First-principles data

crystal; symmetry; case; method; result
Si(001) slab with an additional 2 Ge, 1 Si and 2 H (config. 133726); -; -; PBEsol; energy from the start -1.62 eV
InPd₂Ti₂; P4/mbm; -; DFT (PBE); "density 8.13 g/cm³; energy above competing phases 7 meV/atom; cohesive energy 4.56 eV/atom; states at Fermi level 1.06 per eV per atom"
CaNb₄; P4/nmm; no spin; DFT (PBE); volume 22 Å³ per atom
CdCsO₄P; P6₃; -; a hybrid's calculation of manganese's light (HSE06 ΔSCF on r2SCAN+U's structure, scaled to measurement); energy of Mn²⁺'s emission 2.47 eV
LiMgH3; R-3; -; DFT (r2SCAN); volume 10 Å³ per atom
B₄NiSc; Cmmm; -; DFT (PBE); energy of formation -0.6 eV per atom
K3Ag3Bi2; R-3m; -; r2SCAN+rVV10; volume 31 Å³ per atom
CsPt₂(1 1 1) surface; Cmmm; -; DFT (PBE); surface energy 0.1 J/m²
Si–NH–Si dimer capped with H₃CO on the left and Cl on the right and strained by +1.5%; -; -; DFT (PBE); strain and crowding energy 0.27 eV per dimer
B₆O₁₂TeZn₄; I-43m; -; DFT (r2SCAN); "density 4.61 g/cm³; energy above competing phases -3 meV/atom; cohesive energy 5.65 eV/atom"
perovskite CdO₃Sn(0 0 1) surface; -; -; band alignment in G0W0 (on r2SCAN's bands); "ionisation energy by G0W0 7.56 eV; electron affinity by G0W0 at the most stable face 4.66 eV"
RhPdAs; Pnma; (100) surface; r2SCAN+rVV10; surface energy 1.7 J/m²